Computed values

crystal & symmetry & case & functional & remark & result & lab value \\
\hline
CoRuNi4Zn2C2 & I4/mmm & - & rev-vdW-DF2 & doubtful: it includes the strain energy of another functional's geometry & formation energy per atom -0.1 eV/atom & - \\
neptunium & P4/nmm & +1.2% (001) biaxial strain & r²SCAN & - & atomic volume 18 Å3/atom & unstrained Np (Pnma): volume 19.22 Å³/atom (diffraction) \\
ordered Ge0.2Sn0.8S1.4Se0.6 & P3m1 & - & r²SCAN & - & theoretical direct band gap 0.865 eV & - \\
MnRh2WO8 & Cmmm & -2.4% (100) biaxial strain & HSE06 & - & maximum local spin moment 2.994 μB & - \\
LaAlRu2O6 & R3 & at the lattice parameters of LaScRu2O6 & PBEsol & - & magnetization M 0.2 μB/atom & - \\
CH3SiNO & Pnma & under an applied pressure of 6 GPa & G0W0+BSE & - & binding energy of the lowest zero-momentum exciton 1.499 eV; lowest bright exciton energy 7.321 eV; refractive index at 589 nm including excitonic effects 1.750 & - \\
BiInS3 & Cmc2_1 & - & N12-SX & - & theoretical direct band gap 2.566 eV; median energy of optical transitions 5.114 eV & BiInS3 (Pnma): band gap 1.3 eV (film, 500 nm, optical absorption) \\
V2Pt3Zn & P4/mmm & - & PET-OMat-S (machine-learned potential) & - & lowest optical phonon frequency at Γ (imaginary shown as negative) 62.26 cm⁻¹ & - \\
LaIr2Zn2 & I4/mmm & strained +5.4% in shear between [100] and [001] & HISS & - & theoretical bandgap 0.0 eV & - \\
Ga6C3N2 & R-3m & - & r²SCAN & - & formation energy per atom 0.1 eV/atom & - \\
Cu3BS4 & I-42m & - & BEEF-vdW & - & average DOS within approximately ±0.2 eV of the Fermi level 0.666 states/eV per atom & - \\
face-centered cubic elemental rhodium & - & +1.2% [111] uniaxial strain & LDA & - & theoretical bandgap 0.0 eV & unstrained Rh (Fm-3m): band gap 0 eV (a metal, no gap) \\
Mn2Ni9Sb & P4/mmm & - & SevenNet-0 (machine-learned potential) & - & C44 64.41 GPa; isotropic Poisson ratio (VRH) 0.363; longitudinal sound speed in the polycrystalline material 5.168 km/s; shear sound speed (polycrystalline) 2.397 km/s; Debye temperature derived from elastic moduli 352.9 K & - \\
Lu6MnAs2 & P-62m & - & PBEsol & - & average DOS within approximately ±0.2 eV of the Fermi level 0.668 states/eV per atom; maximum local spin moment 0.799 μB & - \\
HfV2N & Cmmm & on the lattice of HfTi2N & PBEsol & - & magnetization M 0.1 μB/atom & - \\
LuIrSi3 & I4mm & - & PBEsol & - & theoretical density 9.099 g/cm³; mean nearest-neighbour distance 2.462 Å; a 4.113 Å; cell length c 9.740 Å; ⟨d_NN⟩ (Lu site, 17-fold coordination) 3.179 Å & - \\
Nd2Ni4AlSi3 & P-4m2 & - & PBEsol+SOC & - & average DOS within approximately ±0.2 eV of the Fermi level 1.628 states/eV per atom; maximum local spin moment 2.887 μB; maximum absolute local orbital moment 2.150 μB & - \\
Rb2GeBr2I2 & I4/mmm & - & PET-OMat-S (machine-learned potential) & - & formation energy per atom -1.3 eV/atom & - \\
Ba2TiNbO6 & P4/mmm & - & r²SCAN & - & atomic volume 13 Å3/atom & - \\
Nb4HgC2As & P-6m2 & - & MS2 & - & average DOS within approximately ±0.2 eV of the Fermi level 0.330 states/eV per atom & - \\
ordered Ga0.5Al0.5Se & I4/mcm & +0.5% (001) biaxial strain & SCAN+rVV10 & - & strain energy per atom 0.115 meV per atom; average in-plane stress (σ_xx + σ_yy)/2 (tensile > 0) 0.330 GPa & - \\
NaBiTi2O6 & P4mm & - & r²SCAN & - & Hill shear modulus 34.51 GPa; Young's modulus E in the Hill approximation 89.42 GPa; energy per atom referenced to the C2/c structure -47.81 meV per atom; isotropic Poisson ratio (VRH) 0.295; longitudinal sound speed in the polycrystalline material 4.621 km/s & - \\
V3Ag2 & I4/mmm & - & PET-OMat-S (machine-learned potential) & without LO-TO splitting & highest optical phonon frequency at Γ 306 cm⁻¹ & - \\
ordered Hf0.8Ti0.2S0.2Se1.8 & P3m1 & - & r2SCAN+rVV10 & - & bulk elastic modulus 36 GPa & - \\